| crystal | space group | case | theory | E_g (HSE06, α = 40%) [eV] | measured |
|---|---|---|---|---|---|
| α-Sr₂CrO₄ | I4/mmm, No. 139 | share: 40 | HSE06 with 40% exact exchange | 2.85 | Sr2CrO4 (I4/mmm): band gap = 0.3 eV (film, in-plane optical conductivity) |